Computed values

We ran SevenNet-l3i5 (machine-learned potential) on LiTa3O8 in Pmmn and found that its E_f is -2.73 eV per atom. When NaCO2 in P21/c is calculated with rev-vdW-DF2, the calculated electronic band gap is 3.38 eV. We ran optB88-vdW on TaNbS3Se in P3m1 and found that its calculated electronic band gap is 0.00 eV. We ran GGA-PBE on NaCl in F-43m and found that its E_f is -1.77 eV per atom. Experimentally, NaCl (phase not stated) has a formation enthalpy of -411 kJ/mol (standard enthalpy). We ran LDA on AgIn2Sn2 in I4/mmm (+1% [110] uniaxial strain) and found that its cell volume per atom is 23.4 Å3/atom. We ran LDA on AuCu3Sn4 in C2/m (sheared by +3% between the [010] and [100] axes) and found that its DOS within ~0.2 eV of EF is 0.316 states/eV per atom. We ran PET-OMat-S (machine-learned potential) on TiNiSi2 in P4/mmm and found that its elastic stiffness coefficient c44 is 60.49 GPa, its Hill-averaged Poisson ratio is 0.341, its longitudinal sound velocity vl (polycrystalline) is 6.356 km s⁻¹, its transverse wave speed cT in a polycrystalline solid is 3.126 km s⁻¹ and its θD from the mean sound velocity is 446.5 K. When Au3Cu5Sn8 in P-3m1 is calculated with SevenNet-0 (machine-learned potential), the cell volume per atom is 20.8 Å3/atom. We ran SevenNet-l3i5 (machine-learned potential) on Si3CGe2 in Imm2 ((001)-plane biaxial strain: +4.5%) (remark: doubtful: it relaxed to a cell whose proportions differ from the given one's by over 8%) and found that its cell volume per atom is 18.2 Å3/atom. We ran PBE+D3(BJ) on Na2Sb2O3Se in Imm2 (remark: doubtful: the cell isn't fully relaxed) and found that its cell volume per atom is 19.2 Å3/atom. We ran GGA-PBE on fluorite-type CoSi2 in Fm-3m (pressurized to 3 GPa) (remark: without LO-TO splitting) and found that its highest Γ-point phonon frequency is 341 1/cm. We ran rSCAN on Fe5CdO8 in F-43m (remark: doubtful: it includes the strain energy of another functional's geometry) and found that its E_f is -1.52 eV per atom. We ran LDA on Al2PSb in P3m1 and found that its lowest ω_opt(Γ) (< 0 if imaginary) is 65.21 1/cm. We ran GGA-PBEsol on rhombohedral BaTiO3 in R3m (remark: without LO-TO splitting) and found that its highest Γ-point phonon frequency is 518 1/cm. Experiment gives BaTiO3 (R3m) a highest zone-centre phonon of 522 cm⁻¹ (single crystal, Raman scattering). When W3VS4Se4 in P-6m2 is calculated with r2SCAN+rVV10, the DOS within ~0.4 eV of EF is 0.183 states/eV per atom, the spin polarization near the Fermi level is -29.49 % and the maximum site-projected spin moment is 0.935 Bohr magnetons. When InAuSb2 in P-4m2 is calculated with GGA-PBE (remark: without LO-TO splitting), the highest Γ-point phonon frequency is 153 1/cm. When CsBr in Fm-3m (in the CsI lattice) is calculated with GW (G₀W₀@PBE), the calculated smallest valence-to-conduction band gap at the same k-point is 6.680 eV. In experiments on unstrained CsBr (CsCl type, Pm-3m), the band gap is 7.3 eV (mostly low-temperature values). We ran MACE-MPA-0 (machine-learned potential) on cuprite Cu2O ((110)-plane biaxial strain: +1.2%) and found that its E_strain is 0.519 meV/atom and its half-trace of the in-plane stress tensor (compression negative) is 0.521 GPa. We ran CHGNet 0.3.0 (machine-learned potential) on Ti3NbN4 in I4/mmm ((110)-plane biaxial strain: -0.5%) and found that its cell volume per atom is 9.9 Å3/atom. We ran PET-MAD-S 1.6 (machine-learned potential) on Hf3CN2 in P-3m1 ((0001)-plane biaxial strain: -0.8%) and found that its E_strain is 2.017 meV/atom and its half-trace of the in-plane stress tensor (compression negative) is -3.399 GPa. When MgGeZnO3 in P3m1 is calculated with GGA-PBE, the calculated electronic band gap is 0.85 eV. We ran LDA on GeHfO4 in Cmmm and found that its mh* (harmonic average over directions) is 1.744 mₑ. When Ba2Cu3As2O2 in I4/mmm is calculated with PET-OMat-S (machine-learned potential), the lowest ω_opt(Γ) (< 0 if imaginary) is 70.74 1/cm. We ran LDA on TiAs in P63/mmc (-1% [1-100] uniaxial strain) and found that its cell volume per atom is 16.3 Å3/atom. We ran revPBE on Ti3Sn in Pm-3m and found that its DOS within ~0.2 eV of EF is 1.420 states/eV per atom and its avg. Fermi velocity vF is 1.799 10⁵ m/s. When orthorhombic MnP in Pnma (+3% [010] uniaxial strain) is calculated with PET-OMat-S (machine-learned potential), the cell volume per atom is 12.3 Å3/atom. Experiment gives unstrained MnP (Pnma) a volume of 12.34 Å³/atom (diffraction). When marcasite-type FeP2 in Pnnm is calculated with GGA-PBE (remark: doubtful), the mh* (harmonic average over directions) is 1.705 mₑ. We ran r²SCAN on SnSiN2O in Cc and found that its CBM effective mass is 0.40 mₑ. We ran AM05 on Ag5PdSn2 in Pmm2 (remark: doubtful: it includes the strain energy of another functional's geometry) and found that its E_f is -0.12 eV per atom. We ran SCC-DFTB (tight binding) on hcp Ag in P63/mmc (-0.75% biaxial strain in the (0001) plane) (remark: without LO-TO splitting) and found that its highest Γ-point phonon frequency is 108 1/cm. When CdHg2S3 in Cm is calculated with GGA-PBEsol, the unit-cell parameter a is 7.192 Å, the cell parameter along the b axis is 12.45 Å, the c lattice constant is 7.187 Å, the ρ_calc is 6.675 g/cm^3, the mean NN distance is 2.537 Å and the interaxial angle β in the conventional cell is 109.5 °. When LiMnVF6 in P42nm ((110) plane strained biaxially by -2.25%, remaining dimensions unchanged) is calculated with PET-OMat-S (machine-learned potential), the E_strain is 6.995 meV/atom and the half-trace of the in-plane stress tensor (compression negative) is -4.306 GPa.